Crystal  Space group  System  Method  Remark  Result  measured
AlN  P63/mmc, hexagonal  -  r2SCAN+rVV10  -  V/N 15.3 A^3/atom  AlN (P63mc): volume = 10.43 Å³/atom (diffraction)
Er3Co5Ni6B4  P6/mmm, hexagonal  -  DFT-PBE  -  lattice parameter a 4.953 Å; c 9.970 Å  -
ordered Sn0.25Ge0.25Si0.5N  I-4, tetragonal  -  MACE-MPA-0 (machine-learned potential)  doubtful: it relaxed to a cell whose proportions differ from the given one's by over 8%  formation enthalpy -0.33 eV atom⁻¹  -
Ca2OsH6  Fm-3m, cubic  -  GW (G₀W₀@PBE)  -  computed direct gap Eg,dir 4.242 eV  -
Si3C  P3m1  at 1.5 GPa  DFT-PBE  -  near-Fermi-level density of states (DOS, window half-width ≈ 0.4 eV) 0.245 states/eV per atom  -
MgB2I8  P-3m1, trigonal  -  PET-OMat-S+D3(BJ) (machine-learned potential)  -  lowest zone-center optical phonon frequency (negative if imaginary) -38.82 1/cm  -
CaBr2  Pnnm, orthorhombic  constrained to the CaCl2 lattice  DFT-PBEsol  -  computed electronic band gap 4.18 eV  -
ZrTi3O8  P1  -1% biaxial strain in the (001) plane  GFN1-xTB (tight binding)  doubtful: it relaxed to a cell whose proportions differ from the given one's by over 8%  hole conductivity effective mass (directional harmonic mean) 1.379 m_0; total energy per atom referenced to zero strain 0.447 meV atom⁻¹; mean in-plane stress (negative in compression) -0.570 GPa  -
HfTi5N6  P-1, triclinic  -  GFN1-xTB (tight binding)  without LO-TO splitting  maximum zone-center phonon frequency (no LO-TO splitting) 487 1/cm  -
GeSi2N4  P21/m, monoclinic  [010]–[100] shear strain: +4.5%  DFT-PBE  -  average nearest-neighbour interatomic distance 1.756 Å; shortest bond length from Ge to its first coordination sphere 1.829 Å; longest Ge–X distance (X = first-shell neighbor) 1.865 Å  -
ordered In0.75Ga0.25  Cmmm, orthorhombic  (100)-plane biaxial strain: -4.5%  DFT-PBEsol  doubtful  total energy per atom referenced to zero strain 18.33 meV atom⁻¹  -
HfTaMoSi6  P2, monoclinic  -  DFT-PBEsol  -  computed electronic band gap 0.00 eV  -
TbReMnGe2  Imma, orthorhombic  -  DFT-PBE  -  V/N 17.7 A^3/atom  -
YSc4Al2N7  I4mm, tetragonal  (100)-plane biaxial strain: -1.6%  DFT-PBE  -  total energy per atom referenced to zero strain 7.963 meV atom⁻¹; mean in-plane stress (negative in compression) -7.056 GPa  -
GeSc2Se2Te2  I-4m2, tetragonal  -  DFT-PBEsol  -  V/N 25.6 A^3/atom  -
WVO4  Cmmm, orthorhombic  AFM, alternating (110) planes  hybrid DFT (HSE06)  -  largest atomic spin magnetic moment 1.492 μ_B  -
GaAl2  I4/mmm, tetragonal  pressurized to 7.5 GPa  DFT-PBEsol  -  V/N 15.1 A^3/atom  -
VWN2  Pmm2, orthorhombic  -  PBE+rVV10L  -  V/N 9.5 A^3/atom  -
SrGeCrNbO6  F-43m  -  PBE+U  -  largest atomic spin magnetic moment 2.772 μ_B  -
CrMoB8  C2/m, monoclinic  -  DFT-PBEsol  -  lattice parameter a 7.424 Å; cell parameter along the b axis 2.889 Å; c 7.400 Å; theoretical density 4.959 g/cm3; average nearest-neighbour interatomic distance 1.825 Å; conventional-cell β 98.49 °  -
Mo6InSe8 Chevrel phase  -  (0001)-plane biaxial strain: -1%  DFT-PBEsol  -  computed electronic band gap 0.00 eV  unstrained Mo6InSe8 (Mo6PbS8 type, R-3): band gap = 0 eV (a metal, no gap)
BaCd2Se3  Cmmm, orthorhombic  pressurized to 2 GPa  PBE+D3(BJ)  -  near-Fermi-level density of states (DOS, window half-width ≈ 0.2 eV) 0.197 states/eV per atom  -
Nb3MoCo8  P-4m2, tetragonal  -  DFT-PBE  -  computed electronic band gap 0.00 eV  -
GeSi2  P3m1, trigonal  under uniaxial strain of -2% in the [0001] direction  DFT-PBEsol  -  total energy per atom referenced to zero strain 4.428 meV atom⁻¹; uniaxial stress (+ tensile, − compressive) -3.369 GPa  -
SnSi4C5  R3m  +3% uniaxial strain along [11-20], other dimensions held  DFT-PBEsol  -  hole conductivity effective mass (directional harmonic mean) 0.595 m_0; total energy per atom referenced to zero strain 12.60 meV atom⁻¹; uniaxial stress (+ tensile, − compressive) 11.56 GPa  -
δ′-Ti2N  I41/amd, tetragonal  (100)-plane biaxial strain: -1%  GFN1-xTB (tight binding)  -  total energy per atom referenced to zero strain 0.920 meV atom⁻¹; mean in-plane stress (negative in compression) -1.754 GPa  -
cubic CsGeBr3  Pm-3m  -  DFT (r2SCAN)  -  V/N 33.9 A^3/atom  -
ordered Hg0.25Zn0.75S0.75Se0.25  P3m1, trigonal  -  Stillinger-Weber (force field)  -  bulk modulus K 82 GPa  -
ordered Mg0.5Zn0.5O  Pmn21, orthorhombic  -  DFT-PBE  -  V/N 12.3 A^3/atom  -
Rb3TiF7  P4/mbm, tetragonal  -  DFT-PBEsol  -  formation enthalpy -3.35 eV atom⁻¹  -
GeBrI  -  sheet, +1.5% in-plane biaxial strain  DFT-PBEsol  doubtful  EA 4.25 eV  -
anatase TiO2  I41/amd, tetragonal  -  DFT (LDA)  -  lowest zone-center optical phonon frequency (negative if imaginary) 153.2 1/cm  -